We ran PBE on delta-molybdenum mononitride (space group P6₃mc) and found that its cell parameter a is 5.737 Å, its lattice parameter c is 5.665 Å, its calculated density is 9.047 g/cc and its mean nearest-neighbour (NN) spacing is 2.147 Å. Experimentally, it has a = 5.725, c = 5.608 Å (hexagonal, N superlattice). Experimentally, MoN (phase not stated) has a density of 9.18 g/cm³. When Al4 Ni2 W3 (space group C222) is calculated with PBEsol, the cell parameter a is 4.717 Å, the unit-cell edge length b is 8.053 Å, the lattice parameter c is 6.669 Å, the calculated density is 10.19 g/cc, the mean nearest-neighbour (NN) spacing is 2.532 Å and the distance from tungsten to the closest atom in its first coordination shell is 2.500 Å. When alpha-quartz silica (space group P3₁21) (-2.4% biaxial strain in the (0001) plane) is calculated with PBEsol, the cell parameter a is 4.840 Å, the lattice parameter c is 5.478 Å, the calculated density is 2.694 g/cc, the mean nearest-neighbour (NN) spacing is 1.620 Å, the distance from oxygen to the closest atom in its first coordination shell is 1.620 Å and the d_max from O to its first coordination shell is 1.625 Å. Experimentally, unstrained SiO2 (quartz, P3221) has a = 4.91, c = 5.41 Å (powder, natural mineral in iron ore, XRD Rietveld refinement). Experimentally, unstrained SiO2 (β-quartz (low-temperature form, trigonal), P3121) has a density of 2.65 g/cm³ (293 K). When HfTa3C4 (space group Pm-3m) (+1% biaxial strain in the (111) plane) is calculated with PBE, the cell parameter a is 4.533 Å, the calculated density is 13.72 g/cc, the mean nearest-neighbour (NN) spacing is 2.267 Å, the distance from hafnium to the closest atom in its first coordination shell is 2.267 Å, the d_max from Hf to its first coordination shell is 2.267 Å and the out-of-plane strain normal to (111) is -0.681 %. When Ba2 Sn1 (space group Pnma) (+3% uniaxial strain along [001]) is calculated with PBE, the cell parameter a is 8.724 Å, the unit-cell edge length b is 5.647 Å, the lattice parameter c is 11.04 Å, the calculated density is 4.806 g/cc, the mean nearest-neighbour (NN) spacing is 3.609 Å and the distance from barium to the closest atom in its first coordination shell is 3.570 Å. We ran PBEsol on a sheet of Mn4Se3Te and found that its cell parameter a is 3.630 Å, its unit-cell edge length b is 6.998 Å, its mean nearest-neighbour (NN) spacing is 2.365 Å, its out-of-plane distance between the outermost atoms is 3.326 Å, its distance from selenium to the closest atom in its first coordination shell is 2.335 Å and its d_max from Se to its first coordination shell is 2.365 Å. We ran PBE+U on Al1 Co1 F7 Tl2 (space group Imma) and found that its cell parameter a is 7.703 Å, its unit-cell edge length b is 10.56 Å and its lattice parameter c is 8.283 Å. When CoNi2Cu3 (space group Pmmm) (-3% uniaxial strain along [010]) is calculated with PBE, the cell parameter a is 2.558 Å, the unit-cell edge length b is 3.428 Å, the lattice parameter c is 7.766 Å, the calculated density is 8.948 g/cc, the mean nearest-neighbour (NN) spacing is 2.492 Å and the distance from copper to the closest atom in its first coordination shell is 2.515 Å. We ran PBEsol on Ag2 Mg1 (space group Fd3̄m) and found that its cell parameter a is 7.670 Å, its calculated density is 7.067 g/cc, its mean nearest-neighbour (NN) spacing is 2.868 Å and its shortest interatomic distance involving Ag is 2.712 Å. We ran PBEsol on hafnium nitride (space group P6₃/mmc) and found that its cell parameter a is 3.130 Å, its lattice parameter c is 5.403 Å, its calculated density is 13.95 g/cc, its mean nearest-neighbour (NN) spacing is 2.256 Å, its distance from hafnium to the closest atom in its first coordination shell is 2.256 Å and its d_max from Hf to its first coordination shell is 2.256 Å. Experiment gives HfN (cubic, Fm-3m) a density of 13.84 g/cm³ (theoretical). When Bi1 Na1 S1 Se1 (space group I4₁md) (-1% biaxial strain in the (110) plane) is calculated with PBE, the cell parameter a is 5.813 Å, the lattice parameter c is 11.94 Å, the calculated density is 5.649 g/cc, the mean nearest-neighbour (NN) spacing is 2.852 Å, the distance from sulfur to the closest atom in its first coordination shell is 2.796 Å and the d_max from S to its first coordination shell is 2.999 Å. When ordered Sn₀.₂₅Si₀.₂₅Ge₀.₅ (space group P3m1) (-1.2% uniaxial strain along [11-20]) is calculated with PBE, the cell parameter a is 4.176 Å, the lattice parameter c is 13.74 Å, the calculated density is 4.713 g/cc, the mean nearest-neighbour (NN) spacing is 2.504 Å, the distance from germanium to the closest atom in its first coordination shell is 2.418 Å and the d_max from Ge to its first coordination shell is 2.682 Å. When In1 O6 Rb1 Zr2 (space group I4̄2m) (at 4 GPa) is calculated with PBE, the cell parameter a is 5.683 Å, the lattice parameter c is 8.290 Å, the calculated density is 5.939 g/cc, the mean nearest-neighbour (NN) spacing is 2.185 Å, the distance from rubidium to the closest atom in its first coordination shell is 2.828 Å and the d_max from Rb to its first coordination shell is 3.112 Å. We ran PBE+D3(BJ) on Ge1 S5 Se3 Sn3 (space group Pm) (+0.8% biaxial strain in the (001) plane) and found that its cell parameter a is 6.406 Å, its unit-cell edge length b is 3.706 Å, its lattice parameter c is 11.59 Å, its calculated density is 4.985 g/cc, its mean nearest-neighbour (NN) spacing is 2.568 Å and its distance from sulfur to the closest atom in its first coordination shell is 2.452 Å. We ran PBEsol on Hf3 Nb1 O8 (space group P4̄m2) and found that its cell parameter a is 3.548 Å, its lattice parameter c is 10.17 Å, its calculated density is 9.813 g/cc and its mean nearest-neighbour (NN) spacing is 2.052 Å. When rhombohedral barium titanate (-2% uniaxial strain along [0001]) is calculated with PBE, the cell parameter a is 5.760 Å, the lattice parameter c is 6.955 Å, the calculated density is 5.814 g/cc, the mean nearest-neighbour (NN) spacing is 2.062 Å, the distance from oxygen to the closest atom in its first coordination shell is 1.881 Å and the d_max from O to its first coordination shell is 1.881 Å. In the lab, unstrained BaTiO3 (R3m) shows a = 5.655, c = 6.953 Å (diffraction). In the lab, unstrained BaTiO3 (perovskite, P4mm) shows a density of 6.02 g/cm³.